Simulation summary

GaCuI4 (space group I-4), (001) plane strained biaxially by +0.75% by DFT-PBE -> atomic volume 42.3 Å^3/atom [measured: unstrained GaCuI4 (I-4): volume = 35.91 Å³/atom (diffraction)]
Zr2CSi (space group Pmmn) by PET-OMat-S (machine-learned potential) -> atomic volume 16.2 Å^3/atom
ZrCe2O6 (space group P-3m1) by CHGNet 0.3.0 (machine-learned potential) -> atomic volume 12.8 Å^3/atom
Cr3Si-type AlMo3 by DFT-PBE -> atomic volume 15.3 Å^3/atom
Mo4Cr2NbHf (space group P4/mmm) by DFT (r2SCAN) -> atomic volume 15.3 Å^3/atom
Sn2GeSiO8 (space group Pmmm) by DFT (r2SCAN) -> atomic volume 10.4 Å^3/atom
Al2GaRu2Pt (space group Cmmm) by DFT-PBE -> atomic volume 13.9 Å^3/atom
Pb4GeSn3 (space group P2), uniaxial strain ∥ [001]: +1% by PET-OMat-S (machine-learned potential) -> atomic volume 38.4 Å^3/atom
LiNaS2 (space group P-3m1) by MACE-MPA-0+D3(BJ) (machine-learned potential) -> atomic volume 18.4 Å^3/atom
GaIn2Sb3 (space group I-4m2) by PBE+D3 -> atomic volume 33.8 Å^3/atom
AlB2-type CaSi2 (space group P6/mmm) by vdW-DF -> atomic volume 21.6 Å^3/atom [measured: CaSi2 (P-3m1): volume = 22.25 Å³/atom (diffraction)]
CaZrSi2 (space group Amm2), +2% biaxial strain in the (001) plane by PET-OMat-S (machine-learned potential) -> atomic volume 20.7 Å^3/atom
1T-ZrSe2 by DFT (LDA) -> atomic volume 23.4 Å^3/atom
Pd2Au2In3Sn (space group Amm2), +2.4% uniaxial strain along [001] by DFT (LDA) -> atomic volume 19.0 Å^3/atom
Ni4CoSi10 (space group Immm) by DFT-PBE -> atomic volume 13.2 Å^3/atom
Al2CO (space group P-6m2), under an applied pressure of 3 GPa by SevenNet-0+D3(BJ) (machine-learned potential) -> atomic volume 10.3 Å^3/atom
Ni3Co3MoTa (space group Pm), (001) plane strained biaxially by -0.75% by DFT-PBE -> atomic volume 11.8 Å^3/atom
CdI2 (space group R-3m) by SevenNet-0+D3(BJ) (machine-learned potential) -> atomic volume 35.6 Å^3/atom [measured: CdI2 (P3m1): volume = 35.48 Å³/atom (diffraction)]
InTlClBr (space group P4mm), uniaxial strain ∥ [001]: -1% by PET-OMat-S (machine-learned potential) -> atomic volume 31.4 Å^3/atom
ZrAs (space group P6_3/mmc), wurtzite starting geometry by DFT-PBE -> atomic volume 25.0 Å^3/atom
SnZrSr2O6 (space group P4/m), (110) plane strained biaxially by +1% by rigid-ion Morse (force field) -> atomic volume 14.0 Å^3/atom
Pd8Ge3Si5 (space group Cm) by DFT-PBEsol -> atomic volume 15.0 Å^3/atom
CoAu3AgCd3 (space group P4mm), -1.6% uniaxial strain along [001] by DFT-PBE -> atomic volume 18.1 Å^3/atom
AlGaCu2O4 (space group P2/m), under an applied pressure of 10 GPa by PBE+D3 -> atomic volume 10.1 Å^3/atom